Computed values

compound & space group & system & functional & remark & result & experiment \\
\hline
hexagonal Al1 Ga1 In2 O6 & P$\bar{6}$m2, No. 187 & biaxial ε$_{∥}$ = +3.6%, (0001) plane & PBEsol & - & static ε$_{r}$ 13.2 & - \\
zincblende SiC & - & - & MACE-MPA-0 (machine-learned potential) & - & K$_{0}$ 217 GPa & bulk modulus = 220 GPa (β) \\
Pt2NiCd & C2/m & - & LDA & - & calculated energy gap 0.00 eV & - \\
In3Na5O4 & P2 & - & vdW-DF-cx & doubtful: it includes the strain energy of another functional's geometry & formation energy from the elements -1.10 eV/atom & - \\
Cu & - & - & AM05 & - & second-order elastic constant C$_{44}$ 95.34 GPa; Poisson's ratio (Voigt–Reuss–Hill average) 0.336; longitudinal sound speed in the polycrystalline material 5.118 km s⁻¹; isotropic aggregate V$_{S}$ 2.542 km s⁻¹; θ$_{D}$ from elastic constants 378.3 K & C44 = 75 GPa (cubic, single crystal, 298 K), Poisson's ratio = 0.33 (fcc, approximate), longitudinal speed of sound = 4660 m/s (sheet, grade M-1, acoustic wave velocities), transverse speed of sound = 2.26 km/s (293 K, isotropic solid), Debye temperature = 340 K (approximate value) \\
BaSrZrSnO6 & P4/nmm & - & SevenNet-0+D3(BJ) (machine-learned potential) & - & Γ-point frequency of the computational cell's topmost phonon branch 781.8 cm⁻¹; configurational energy (F$\bar{4}$3m ordering taken as zero) -3.941 meV per atom & - \\
cubic LuH$_{2}$ & - & - & r2SCAN & - & density of states within about 0.2 eV of the Fermi energy 0.180 states/eV per atom; mean Fermi velocity ⟨v$_{F}$⟩ 7.736 10⁵ m/s & - \\
LaB6 & Pm-3m & +4.5% shear strain between [110] and [001] & PET-OMat-S (machine-learned potential) & - & lowest zone-center optical phonon frequency (negative if imaginary) 150.3 cm⁻¹ & - \\
orthorhombic Al1 N7 Sc4 Y2 & Imm2, No. 44 & +2% strain applied along the [100] axis & PBE & - & mean atomic volume 12.3 Å³/atom & - \\
tetragonal ordered AlAs$_{0.4}$Sb$_{0.6}$ & I$\bar{4}$m2, No. 119 & (001) plane strained biaxially by +1.5%, remaining dimensions unchanged & SevenNet-l3i5 (machine-learned potential) & without LO-TO splitting & maximum zone-center phonon frequency (no LO-TO splitting) 316 cm⁻¹ & - \\
CuAu-ordered In$_{0.5}$Ga$_{0.5}$P & - & - & PBE & - & lowest zone-center optical phonon frequency (negative if imaginary) 79.85 cm⁻¹ & - \\
monoclinic Cu5 O4 Tl3 & C2, No. 5 & - & HSE06 & - & calculated energy gap 1.50 eV & - \\
tetragonal BaTiO$_{3}$ & - & -1% strain applied along the [100] axis & r2SCAN & doubtful & m$_{e}$* 0.67 mₑ & BaTiO3 (P4mm): electron mass = 6.5 m_e (n-type) \\
Pt1 S2 Se2 Zr1 & - & 2D slab, uniaxially strained in-plane by +3%, normal to a shortest lattice vector & PBE & doubtful & electron affinity (EA) 4.82 eV & - \\
Ni2Ti2N3F3 & R3 & +1% biaxial strain in the (0001) plane & PBE & - & total magnetic moment per atom 0.40 μ_B/atom & - \\
MgZnO2 & P3m1 & - & GW (G0W0@PBE) & - & calculated lowest direct band-gap energy E$_{dir}$ 3.464 eV & MgZnO2 (alloy, P63mc): band gap = 4.5 eV (film) \\
monoclinic Hf1 Si4 W1 Zr2 & Pm, No. 6 & -1% strain applied along the [010] axis & PBEsol & - & mean atomic volume 16.1 Å³/atom & - \\
tetragonal ordered PbS$_{0.2}$Te$_{0.8}$ & I4/mmm, No. 139 & at p = 1.5 GPa & HSEsol & - & calculated energy gap 0.53 eV & - \\
wurtzite BP & P63mc & - & r2SCAN & - & mean atomic volume 11.6 Å³/atom & BP (F-43m): volume = 11.77 Å³/atom (diffraction) \\
Ruddlesden–Popper Sr$_{3}$Ti$_{2}$O$_{7}$ & - & -0.8% strain applied along the [110] axis & LAK & - & direction-averaged hole mass m$_{h}$ (harmonic mean) 1.442 mₑ & - \\
hexagonal As1 B1 & P6$_{3}$/mmc, No. 194 & +1.5% strain applied along the [11$\bar{2}$0] axis & GFN1-xTB (tight binding) & - & mean atomic volume 17.3 Å³/atom & unstrained As1 B1 (F-43m): volume = 13.63 Å³/atom (diffraction) \\
hexagonal ordered W$_{0.75}$Mo$_{0.25}$Se$_{2}$ & P$\bar{6}$m2, No. 187 & (0001) plane strained biaxially by +1%, remaining dimensions unchanged & PBE+D3(BJ) & - & m$_{e}$* 0.53 mₑ & - \\
tetragonal Al11 Ti3 W2 & P4mm, No. 99 & - & PET-MAD-S 1.6 (machine-learned potential) & - & formation energy from the elements -0.31 eV/atom & - \\
orthorhombic B2 Mg3 Mn1 O8 & Pmc2$_{1}$, No. 26 & - & PBE+U & - & length of lattice vector a 3.079 angstrom; unit-cell edge length b 9.459 angstrom; c-axis lattice parameter 9.350 angstrom & - \\
rhombohedral Cs2 Ga2 O3 S1 & R$\bar{3}$m, No. 166 & - & LDA & doubtful & direction-averaged hole mass m$_{h}$ (harmonic mean) 2.186 mₑ & - \\
trigonal Al2 As3 In4 Sb3 & P3m1, No. 156 & - & PBE+D3 & - & formation energy from the elements -0.19 eV/atom & - \\
trigonal Al3 As1 N1 P1 & P3m1, No. 156 & +1.5% strain applied along the [0001] axis & PBE & - & mean atomic volume 18.1 Å³/atom & - \\
orthorhombic Nb1 O8 Ta2 Ti1 & Imm2, No. 44 & - & PBEsol & doubtful & largest on-site spin moment 0.216 Bohr magnetons & - \\
monoclinic In1 N4 Sc2 Y1 & P2/m, No. 10 & +0.5% strain applied along the [001] axis & PBE & doubtful & static ε$_{r}$ 59.1 & - \\
orthorhombic Co2 Li1 Na1 O4 & Pmm2, No. 25 & - & PET-OMAD-S (machine-learned potential) & - & lowest zone-center optical phonon frequency (negative if imaginary) -71.57 cm⁻¹ & - \\
rutile WO$_{2}$ & - & - & rev-vdW-DF2 & - & K$_{0}$ 299 GPa & - \\
Mn3SnN & Pm-3m & on the lattice of Mn3GaN & SCAN & - & total magnetic moment per atom 1.77 μ_B/atom & unstrained Mn3SnN (perovskite, Pm-3m): saturation moment per atom = 0.396 μB (ferromagnetic, per Mn atom) \\